spinel zinc thiochromite (space group #227), -1% uniaxial deformation along [001]; PBE0; largest local magnetic moment (spin contribution): 2.831 μ_B
Sr2GeMnO6 (space group #164), P = 4.5 GPa; GGA-PBE (remark: not the ground state); largest local magnetic moment (spin contribution): 2.666 μ_B
W2TiReS8 (space group #156), +2% uniaxial deformation along [11-20]; GGA-PBEsol; largest local magnetic moment (spin contribution): 0.323 μ_B
Tl2FeGeTe4 (space group I-42m); GGA-PBE; largest local magnetic moment (spin contribution): 3.003 μ_B
Gd2Pt2In (space group #55); PBE+U; largest local magnetic moment (spin contribution): 6.920 μ_B
Ca3CuVO6 (space group #15); r2SCAN meta-GGA; largest local magnetic moment (spin contribution): 0.950 μ_B
Ba2MnMoO6 (space group #139); HSE06 hybrid DFT (remark: not the ground state); largest local magnetic moment (spin contribution): 4.197 μ_B [experiment: Ba2MnMoO6 (cubic rock-salt-ordered double perovskite, Fm-3m): ordered moment = 4.04 μB (powder, for Mn, neutron diffraction)]
Ca2NiB2O6 (space group #14); PBE+U; largest local magnetic moment (spin contribution): 1.770 μ_B